Simulation summary

[TPSS] Ca3SeSiC2 (Cmmm, No. 65): calculated VBM–CBM gap = 0.86 eV
[r2SCAN+SOC] BaCu4As2 (Cmmm, No. 65), +2.4% biaxial strain in the (100) plane: calculated VBM–CBM gap = 0.00 eV
[BLYP] RbCu2VS4 (Ama2, No. 40), +6.75% shear strain between [100] and [010]: calculated VBM–CBM gap = 1.14 eV [expt.: unstrained RbCu2VS4 (Ama2): band gap 1.45 eV (optical measurement)]
[B3PW91] FrCs3Br4Cl4 (Amm2, No. 38): calculated VBM–CBM gap = 3.77 eV
[r2SCAN-L] AlInGa4P2Sb4 (Cm, No. 8): calculated VBM–CBM gap = 0.00 eV
[mBJ] zinc-blende SiGe, +1.2% biaxial strain in the (111) plane: calculated VBM–CBM gap = 1.09 eV [expt.: Si0.5Ge0.5 (alloy, amorphous): optical gap 1.43 eV (film, hydrogenated a-Si,Ge:H, about 50 at.% Ge, magnetron sputtered, Tauc plot)]
[LAK] NiAl2 (Cmmm, No. 65): calculated VBM–CBM gap = 0.00 eV
[TPSS] La6AlInC2 (Fm-3m): calculated VBM–CBM gap = 0.00 eV
[RS-DDH] Hf2Se4Br3Cl (P1, No. 1): calculated VBM–CBM gap = 2.67 eV
[RS-DDH] K2OsO2Cl4 (I4/mmm, No. 139): calculated VBM–CBM gap = 5.21 eV
[HSE06 hybrid DFT] SrAl2S4 (I422, No. 97): calculated VBM–CBM gap = 4.95 eV
[PBEsol+DMFT] Ir4Ni (Immm, No. 71): calculated VBM–CBM gap = 0.00 eV
[DFT (PBEsol)] Sr6CuN (C2/m): calculated VBM–CBM gap = 0.00 eV
[M06-SX] MgGa4As4Se (R3m, No. 160), on the lattice of MgAl4As4Se: calculated VBM–CBM gap = 1.31 eV
[HSE06 hybrid DFT] K2PtS2 (Cmc21, No. 36): calculated VBM–CBM gap = 2.43 eV
[rev-vdW-DF2] AlNbMo4 (P-3m1): calculated VBM–CBM gap = 0.00 eV
[DFT (PBEsol)] L21 TiCu2Al, +2% biaxial strain in the (110) plane, other dimensions held: calculated VBM–CBM gap = 0.00 eV
[DD-RSH-CAM] K3ClBr2 (P-3m1, No. 164), at 0.5 GPa: calculated VBM–CBM gap = 8.01 eV
[DFT-LDA] GeBi4STe6 (P-3m1, No. 164): calculated VBM–CBM gap = 0.39 eV
[evGW@r2SCAN] Sc3In2GaN6 (P3m1, No. 156), +2.25% shear strain between [1-100] and [0001]: calculated VBM–CBM gap = 2.33 eV
[PBEsol+U] CuCd2GaS4 (I-4, No. 82): calculated VBM–CBM gap = 1.05 eV
[r2SCAN meta-GGA] La2Ag2ZnHgGa4 (C222, No. 21): calculated VBM–CBM gap = 0.00 eV
[rMS-RPBEl] TaAlW2 (Fm-3m, No. 225): calculated VBM–CBM gap = 0.00 eV
[r2SCAN meta-GGA] Cd3Sn3S4Se2 (P3m1, No. 156), on the lattice of Pb3Sn3S4Se2: calculated VBM–CBM gap = 0.65 eV
[DFT (PBEsol)] AgTaCl6 (R-3), +1.5% biaxial strain in the (0001) plane, other dimensions held: calculated VBM–CBM gap = 1.89 eV
[M11] SiO2 (R32, No. 155), at 20 GPa: calculated VBM–CBM gap = 11.71 eV [expt.: SiO2 (phase not stated) at ambient pressure: band gap 9.0 eV (indirect)]
[optB86b-vdW] Pb3MgS2Se2 (R-3m), on the lattice of Pb3CdS2Se2: calculated VBM–CBM gap = 0.44 eV
[r2SCAN+D3(BJ)-ATM] Sr2RuH6 (Fm-3m, No. 225), +2% biaxial strain in the (001) plane: calculated VBM–CBM gap = 2.54 eV
[v2-sregTM] AgAlS2 (C2/c, No. 15): calculated VBM–CBM gap = 1.88 eV [expt.: AgAlS2 (chalcopyrite, I-42d): band gap 3.13 eV]
[r2SCAN+D3(BJ)-ATM] Ca2GaAl (Cmcm, No. 63): calculated VBM–CBM gap = 0.00 eV
[r2SCAN meta-GGA] ScIn2GaN4 (R3m): calculated VBM–CBM gap = 1.68 eV
[HSE06 hybrid DFT] KRhO2 (R-3m, No. 166): calculated VBM–CBM gap = 3.26 eV